NaBa4Al2B8O18Cl3 (P42nm): calculated and measured properties

### Volume
| source | value | notes |
|---|---|---|
| r²SCAN | 13.95 Å³/atom | calculated |
| expt. | 13.74 Å³/atom | 293 K, diffraction |